DFT results

BeAl2Se4 in I-4 by r2SCAN meta-GGA → m_e* 0.38 m0
platinum manganese in #51 by HSE06 hybrid DFT → density of states within about 0.4 eV of the Fermi energy 0.271 states/eV per atom, max. Γ phonon freq. (computed cell) 243.2 cm^-1, maximum local spin moment 4.410 μB; vs observed: MnPt (P4/mmm): ordered moment = 4.3 μB (powder, for Mn, 295 K, neutron diffraction)
PbMg4SeTe4 in #139 by SCAN (remark: doubtful: it includes the strain energy of another functional's geometry) → ΔH_f -0.85 eV/atom
Pb5SeTe4 in #12, +2% biaxial strain in the (010) plane by DFT (PBEsol) → V/N 33.2 A^3/atom